Simulation summary

TiZr₂C₂ (C2/m) by DFT-r2SCAN → atomic volume 14.6 Å^3/atom
CrB₂ (R3̄m) by DFT-r2SCAN → atomic volume 7.8 Å^3/atom [experiment: CrB2 (P6/mmm): volume 7.82 Å³/atom (diffraction)]
NiHf2N2 (I4/mmm) by DFT-r2SCAN → atomic volume 11.7 Å^3/atom
RuMo₂V₃ (Cmmm) by DFT-r2SCAN → atomic volume 14.0 Å^3/atom
bilayer Ruddlesden–Popper Ni₂La₃O₇ (Cmcm) by DFT-r2SCAN → atomic volume 12.6 Å^3/atom [experiment: volume 12.56 Å³/atom (diffraction)]
Zn₆Ni₆Y (Immm) by DFT-r2SCAN → atomic volume 13.1 Å^3/atom
Mo₂NbTi₂ (R3̄m) by revTPSS → atomic volume 16.1 Å^3/atom
MnP-type MoAs by DFT-r2SCAN → atomic volume 16.3 Å^3/atom
In₂AuPd₂ (Cmc2₁) by DFT-r2SCAN → atomic volume 18.1 Å^3/atom
Li₂C₆H₄O₈S₂·4H₂O (P1̄) by r²SCAN+rVV10 → atomic volume 8.8 Å^3/atom [experiment: volume 9.38 Å³/atom (295 K, diffraction)]
Rb2Pb2Te3 (C2/c) by r²SCAN+rVV10 → atomic volume 40.4 Å^3/atom
Ti₈O₁₃ (C2/m) by DFT-r2SCAN → atomic volume 10.8 Å^3/atom
IrSc₂O₆ (P321) by DFT-r2SCAN → atomic volume 11.7 Å^3/atom
ZrSe₃ (P2₁/m) by rev-vdW-DF2 → atomic volume 23.9 Å^3/atom [experiment: volume 23.89 Å³/atom (diffraction)]
InYS₃ (P2₁/m) by r²SCANh → atomic volume 27.8 Å^3/atom
post-perovskite PtCaO₃ by DFT-r2SCAN → atomic volume 11.4 Å^3/atom [experiment: volume 11.40 Å³/atom (diffraction)]
CuBa₂TeO₆ (I4/mmm) by r²SCANh → atomic volume 13.5 Å^3/atom [experiment: CuBa2TeO6 (I4/m): volume 13.50 Å³/atom (diffraction)]
FeCa₂N₂ (C2/m) by DFT-r2SCAN → atomic volume 15.6 Å^3/atom
Mo₂V₃B₆ (Cmmm), spin-restricted by DFT-r2SCAN → atomic volume 9.1 Å^3/atom
Ti₄H₅ (P4̄2m) by DFT-r2SCAN → atomic volume 9.0 Å^3/atom
Cd2Si2AsP3 (C2) by DFT-r2SCAN → atomic volume 21.9 Å^3/atom
TaInBa₂O₆ (Fm3̄m) by r²SCAN+rVV10 → atomic volume 14.2 Å^3/atom
HgCa₂As₂ (Cmc2₁) by r²SCAN+rVV10 → atomic volume 24.9 Å^3/atom
Sc₂C₃N₆ (R3̄c) by DFT-r2SCAN → atomic volume 13.5 Å^3/atom
Sr2NiRh2 (Cmce) by DFT-r2SCAN → atomic volume 21.9 Å^3/atom
Mg4VO5 (C2/m) by DFT-HSE06 → atomic volume 9.4 Å^3/atom
MgCu4Sn-type Ni₄MgLa by BEEF-vdW → atomic volume 15.5 Å^3/atom
IrSc₆O₁₂ (R3̄) by DFT-r2SCAN → atomic volume 11.3 Å^3/atom
wurtsalt ZnZrN2 (P3m1) by r²SCANh → atomic volume 12.2 Å^3/atom
Fe7O8 (P-1) by r²SCAN+U → atomic volume 10.6 Å^3/atom
La₂Ge₂Si (Cmcm) by DFT-r2SCAN → atomic volume 24.5 Å^3/atom
SnCaO₃ (Pnma) by DFT-r2SCAN → atomic volume 12.4 Å^3/atom [experiment: volume 12.42 Å³/atom (diffraction)]